First-principles data

| crystal | symmetry | case | functional | computed electronic band gap [eV] | observed |
|---|---|---|---|---|---|
| ordered Hf₀.₅Ti₀.₅In₀.₅Al₀.₅ | I4/mmm | - | HISS | 0.00 | - |
| YBiO3 | R-3 | (0001) surface, 9.8 Å film | hybrid DFT (HSE06) | 3.86 | YBiO3 (defective fluorite-type cubic, Fm-3m): smallest direct gap = 3.6 eV (film, spectroscopic ellipsometry and optical transmission) |